Calculated properties

At the anisotropic Eliashberg theory in PBEsol level, AlB2-type ScB$_{2}$ shows a superconducting temperature by anisotropic Eliashberg theory of 0.0 K. At the r²SCAN level, the magnesium manganese telluride MgMnTe$_{2}$ in I$\bar{4}$2d shows a volume of 32.6 Å³ per atom. According to r2SCAN+rVV10, the (111) face of BeAl$_{2}$SiN$_{4}$ in I$\bar{4}$2m (remark: may be polar) has a surface energy of 3.47 J/m². According to HSE, the manganese chromium fluoride MnCrF$_{5}$ in C2/c has a largest atomic moment of 4.18 μB, a magnetisation of 0.00 T and a lead of parallel spins over the best other order of -2 meV per magnetic atom. According to an independent-particle absorption spectrum (r2SCAN, shifted to HSE06's gap), Y2Te3 in Fddd has a calculated height of the onset of absorption above the band gap of 0.85 eV. At the r2SCAN+rVV10 level, spinel CuInSnS$_{4}$ in Imma shows a density of 4.91 g/cm³, an energy above competing phases of -27 meV/atom and a cohesive energy of 3.84 eV/atom. When CuInSnS4 (cubic, Fd-3m) is measured, the density is 4.86 g/cm³ (direct density measurement). According to r2SCAN, of the electrons alone, at long wavelengths, Na$_{2}$MgGeO$_{4}$ in Pc has a birefringence of 0.013 and a refractive index of 1.610. At the r²SCAN level, Hf$_{2}$Au intermetallic in I4/mmm shows a volume of 20.3 Å³ per atom. Experiment gives it a volume of 20.19 Å³/atom (diffraction).